Computed values

Crystal	Symmetry	Case	Method	Remark	Result	experiment
trigonal Co<sub>3</sub>Ta<sub>2</sub>Si<sub>4</sub>	P-3m1, no. 164	-	MACE-MPA-0 (machine-learned potential)	-	bulk modulus 180 GPa	-
tetragonal PtPb<sub>3</sub>Se<sub>3</sub>Te	P4/mmm, no. 123	-	GGA-PBEsol	-	volume per atom 26 Å³ per atom	-
10H-ZnS	P63mc	-1% uniaxial strain along [1-100]	GGA-PBEsol	-	volume per atom 19 Å³ per atom	unstrained ZnS (10-layer polytype, P63mc): volume = 19.76 Å³/atom (diffraction)
monoclinic HfSn<sub>3</sub>S<sub>8</sub>	C2/m, no. 12	+0.5% biaxial strain in the (100) plane	r²SCAN+D3(BJ)	-	calculated energy band gap 0.9 eV	-
21R-SiC	R3m	+1.5% uniaxial strain along [0001], other dimensions held	EDIP (force field)	-	total energy per atom referenced to zero strain 3.271 meV/atom; uniaxial stress (tension positive) 6.691 GPa	-
monoclinic CoAgP<sub>4</sub>	P2<sub>1</sub>/c, no. 14	-	GGA-PBE	-	D<sub>calc</sub> 5.283 g/cm^3; average nearest-neighbour interatomic distance 2.245 angstrom; cell length a 5.705 angstrom; lattice parameter b 5.659 angstrom; cell length c 5.661 angstrom; lattice angle β of the conventional cell 90.00 deg	-
triclinic ordered Sn<sub>0.5</sub>Ge<sub>0.5</sub>Se<sub>0.5</sub>S<sub>1.5</sub>	P1, no. 1	-	GGA-PBEsol	-	formation energy -0.3 eV atom⁻¹	-
monoclinic GeBiInTe<sub>4</sub>	P2, no. 3	-	LDA	-	electronic DOS in a window of about ±0.4 eV centered on the Fermi energy 0.323 states/eV per atom	-
MnFe2Al	I4/mmm	-	GGA-PBEsol	-	volume per atom 11 Å³ per atom	-
trigonal TaZr<sub>2</sub>SnSe<sub>3</sub>S<sub>5</sub>	P3m1, no. 156	-	PBE+D3(BJ)	-	volume per atom 22 Å³ per atom	-
trigonal PbGe<sub>2</sub>SnTe<sub>5</sub>	P3m1, no. 156	+1% biaxial strain in the (0001) plane	rev-vdW-DF2	doubtful	electronic DOS in a window of about ±0.2 eV centered on the Fermi energy 0.502 states/eV per atom	-
GaB2N2P	P3m1	at 5 GPa	TASK	-	CBM effective mass 0.39 mₑ	-